Calculated properties

- orthorhombic lithium cobalt vanadium oxide (space group Imma): a test of r²SCAN+U's magnetic order (no splitting calculated) mean altermagnetic splitting in HSE06 0.000 eV
- cubic Mg3NP (space group Pm-3m): r²SCAN+rVV10 density 2.75 g/cm³, energy above competing phases 13 meV/atom, cohesive energy 3.66 eV/atom
- orthorhombic caesium copper trichloride (space group P2_12_12_1): r²SCAN+rVV10 calculated band gap 0.81 eV [experiment: CsCuCl3 (perovskite): optical gap 2.2 eV (film, direct, UV-Vis Tauc plot)]
- orthorhombic BC3Y (space group Pbam): DFT-PBE formation energy -0.24 eV per atom
- monoclinic Ag5Cu2Li5Se6 (space group C2): DFT (r2SCAN) density 5.69 g/cm³, cohesive energy 3.15 eV/atom
- tetragonal As4CaMnNi4 (space group I-4m2): r²SCAN+rVV10 volume 16.6 Å³ per atom
- moganite (silicon(IV) oxide) (space group C2/c): hybrid DFT (HSE06) calculated band gap 7.77 eV [experiment: SiO2 (amorphous): band gap 9.3 eV (photoconductivity)]
- B1 strontium monoselenide: DFT-PBE formation energy -2.07 eV per atom [experiment: formation enthalpy -385.8 kJ/mol (298 K)]
- tetragonal AcAl2Mn2 (space group I4/mmm): DFT (r2SCAN) largest atomic moment 3.98 μB, magnetisation 0.00 T, size of the spin polarisation at Fermi level 0.0 %, lead of parallel spins over the best other order -137 meV per magnetic atom
- monoclinic Li4Ni3O6 (space group C2/m): DFT (r2SCAN) density 4.38 g/cm³, cohesive energy 4.39 eV/atom
- orthorhombic CaHg2Pt (space group Cmcm): DFT (r2SCAN) density 11.83 g/cm³, energy above competing phases 20 meV/atom, cohesive energy 2.76 eV/atom, states at Fermi level 0.41 per eV per atom
- B2S2O9 (space group C2): hybrid DFT (HSE06) calculated least direct gap 9.26 eV
- orthorhombic BiKO6Ti2 (space group Pmma): DFT (r2SCAN) formation energy -2.68 eV per atom
- orthorhombic Ba2KNb3O10 (space group Amm2): DFT (r2SCAN) formation energy -3.04 eV per atom
- hexagonal FeN2Re (space group P-6m2): DFT (r2SCAN) density 10.23 g/cm³, energy above competing phases 37 meV/atom, cohesive energy 5.52 eV/atom, states at Fermi level 0.41 per eV per atom
- hexagonal Br2Ra2RbSb (space group P6_3/mmc): r²SCAN+rVV10 density 5.08 g/cm³, energy above competing phases 46 meV/atom, cohesive energy 3.41 eV/atom
- monoclinic Fe7N2Ni (space group C2/m): DFT (r2SCAN) formation energy -0.06 eV per atom
- monoclinic H2MgO4Si (space group Pm): HSE06+D3 calculated band gap 7.28 eV
- tetragonal Ba5PbPd2 (space group I4/mcm): DFT (r2SCAN) formation energy -0.57 eV per atom
- hexagonal Ba2Pt3 (space group P6_3/mmc): r²SCAN+rVV10 volume 24.8 Å³ per atom
- rhombohedral AsLa2Sb (space group R-3m): the RPA on formation and cohesion (on PBEsol's orbitals) formation energy by the RPA -1.51 eV per atom
- tetragonal EuP2RhRu (space group I-4m2): DFT (r2SCAN) density 7.83 g/cm³, energy above competing phases 13 meV/atom, cohesive energy 5.25 eV/atom, states at Fermi level 0.46 per eV per atom
- P3O5F3 (space group Cm): r²SCAN+D4 net magnetic moment 0.00 μB per atom
- cubic Ac2CoInO6 (space group Fm-3m), non-spin-polarized: r²SCAN+U formation energy -2.66 eV per atom
- monoclinic HfO6ReSr2 (space group P2_1/c): DFT (r2SCAN) net magnetic moment 0.20 μB per atom
- tetragonal magnesium selenide (space group P4_2/mnm): G0W0 from HSE06 least direct gap by G0W0 from HSE06 4.78 eV, excess of the least direct gap over the band gap by G0W0 from HSE06 0.00 eV [experiment: MgSe (zincblende, F-43m): band gap 4.0 eV]
- tetragonal GaLi5Se4 (space group P-42m): HSEsol calculated least direct gap 3.23 eV, density 3.41 g/cm³, energy above competing phases 23 meV/atom [experiment: GaLi5Se4 (monoclinic Li5GaS4-type, P21/m): band gap 3.2 eV (powder, diffuse reflectance spectroscopy)]
- cubic Ni6SiTi (space group Fm-3m): DFT (r2SCAN) density 8.17 g/cm³, cohesive energy 5.06 eV/atom, states at Fermi level 0.25 per eV per atom
- vacancy-ordered double perovskite rubidium hexabromopalladate(IV) (space group Fm-3m): hybrid DFT (HSE06) calculated least direct gap 1.34 eV
- CdSbS2Br (space group C2/m): DFT (r2SCAN) shear modulus 19 GPa, Young's modulus 48 GPa
- tetragonal AsIn3Sb2 (space group I-4m2): r²SCAN+rVV10 volume 32.4 Å³ per atom
- hexagonal Ag3Bi2NaO6 (space group P6_322): evGW0 calculated band gap 2.41 eV